Sr<sub>3</sub>HfTi<sub>2</sub>O<sub>9</sub> (P4/mmm), +2.4% [001] uniaxial strain by r2SCAN meta-GGA → mean electron mass 0.67 electron masses
ordered In<sub>0.5</sub>Ga<sub>0.5</sub>N (P-4m2), +1% biaxial strain parallel to (001) by HSE06@PBE → calculated band gap 1.33 eV [experiment: In0.5Ga0.5N (alloy, wurtzite, P63mc): band gap 1.75 eV (film, 295 K, optical absorption)]
RhPtO<sub>4</sub> (Pmmm) by DFT (PBEsol) → density of states within about 0.4 eV of the Fermi level 0.585 states/eV per atom
Co<sub>6</sub>Ge<sub>4</sub>C (P6<sub>3</sub>/mmc) by DFT (PBE) → volume 12.5 Å³ per atom
VSi (Pnma) by r2SCAN meta-GGA → calculated band gap 0.00 eV
Hf<sub>5</sub>CN<sub>4</sub> (R-3m) by DFT (PBEsol) → lattice constant a 3.197 Å, lattice constant c 39.01 Å, density 13.86 g/cm³, mean distance to the nearest neighbour 2.248 Å, shortest distance from C to its first shell of neighbours 2.255 Å, longest distance from C to its first shell of neighbours 2.255 Å
Pt<sub>2</sub>AgZn (Pmmm), -2% biaxial strain parallel to (100) by r2SCAN meta-GGA → volume 14.9 Å³ per atom
Hf<sub>2</sub>Nb<sub>2</sub>TiC<sub>5</sub> (R3m) by SevenNet-l3i5 (machine-learned potential) → bulk modulus 259 GPa